Computed values

Ca3LaPd2Zn4 [C2]
functional: DFT (PBEsol)
DOS within ~0.4 eV of EF: 0.547 states/eV per atom
modulus of rigidity (Hill average): 24.29 GPa
Hill Young's modulus EH: 63.96 GPa
ω_max(Γ) of the simulation cell: 238.8 1/cm
energy of mixing ΔE_mix (reference states: Ca2PdZn2 and La2PdZn2, both in space group Immm): 4.978 meV per atom
Hill-averaged Poisson ratio: 0.317

BAl6Sb3As4 [C2/m]
functional: r2SCAN meta-GGA
DOS within ~0.4 eV of EF: 0.336 states/eV per atom

V10CoNi [C2/m]
functional: DFT-LDA
DOS within ~0.4 eV of EF: 1.230 states/eV per atom

HfMoZrCN2 [Cmcm]
functional: DFT-LDA
DOS within ~0.4 eV of EF: 0.535 states/eV per atom

ReMo3S4Se2Te2 [P3m1]
functional: DFT-LDA
DOS within ~0.4 eV of EF: 0.306 states/eV per atom

Cu4Al3GaGe4 [I4mm]
functional: DFT (PBEsol)
DOS within ~0.4 eV of EF: 0.307 states/eV per atom
elastic stiffness constant C11: 90.84 GPa
elastic stiffness constant C12: 99.34 GPa
elastic stiffness constant C13: 77.65 GPa
elastic stiffness constant C33: 188.1 GPa
elastic stiffness constant C44: 11.22 GPa

TiRu6P4 [P-6m2]
functional: LAK
DOS within ~0.4 eV of EF: 0.402 states/eV per atom

Cu2MnSbS4 [I-42m]
functional: DFT-LDA
DOS within ~0.4 eV of EF: 0.341 states/eV per atom
spin polarization P close to the Fermi level: 44.32 %
largest atomic spin magnetic moment: 3.781 μ_B

Ga2Sb4N3As3 [Pmm2], lattice fixed to that of Ga2Al4N3As3
functional: EV93
DOS within ~0.4 eV of EF: 0.331 states/eV per atom

Sr8RuIr3 [Pm-3m], +2% strain along [111], no Poisson relaxation
functional: HISS
DOS within ~0.4 eV of EF: 0.596 states/eV per atom
total energy per atom referenced to zero strain: 1.673 meV per atom
applied uniaxial stress (σ > 0 for tension): 0.870 GPa

Pd9Ag2Au [P-3m1]
functional: DFT-LDA
DOS within ~0.4 eV of EF: 1.136 states/eV per atom

BaTaO3 [Cmmm], lattice fixed to that of SrTaO3
functional: r2SCAN+rVV10
DOS within ~0.4 eV of EF: 0.216 states/eV per atom

TaTiNb4Si4 [P4/m]
functional: SCAN+rVV10
DOS within ~0.4 eV of EF: 0.461 states/eV per atom

MnZnO2 [P-4m2]
functional: LDA (VWN)
DOS within ~0.4 eV of EF: 0.202 states/eV per atom
spin polarization P close to the Fermi level: 90.18 %
largest atomic spin magnetic moment: 4.171 μ_B

Al2ZrN2 [C2/m]
functional: r2SCAN+D3(BJ)
DOS within ~0.4 eV of EF: 0.239 states/eV per atom

Ta2Se [P4/nmm]
functional: optB88-vdW
DOS within ~0.4 eV of EF: 0.550 states/eV per atom

MnRh2Al3 [P4/mmm]
functional: vdW-DF-cx
DOS within ~0.4 eV of EF: 0.399 states/eV per atom
spin polarization P close to the Fermi level: -14.10 %
largest atomic spin magnetic moment: 2.306 μ_B

Pd3Ag2Sn [P2/m]
functional: AM05
DOS within ~0.4 eV of EF: 0.308 states/eV per atom

WRu3Si2 [P4/mmm]
functional: HSE06 hybrid DFT
DOS within ~0.4 eV of EF: 0.282 states/eV per atom

CuSeO3 [P21/m]
functional: r2SCAN meta-GGA
DOS within ~0.4 eV of EF: 0.222 states/eV per atom
spin polarization P close to the Fermi level: -54.69 %
largest atomic spin magnetic moment: 0.608 μ_B
observed: CuSeO3 (monoclinic, P21/c): ordered moment = 0.46 μB (for Cu, 1.5 K, neutron diffraction)

Sc4Zr2In2ON [I4/mmm]
functional: MS-PBEl
DOS within ~0.4 eV of EF: 0.668 states/eV per atom

InGeGaSe3 [Fmm2]
functional: HSE06 hybrid DFT
DOS within ~0.4 eV of EF: 0.269 states/eV per atom

β-CoGa
functional: BLYP
DOS within ~0.4 eV of EF: 0.724 states/eV per atom

Sr4IrAu [P4/mmm]
functional: HSE06 hybrid DFT
DOS within ~0.4 eV of EF: 0.273 states/eV per atom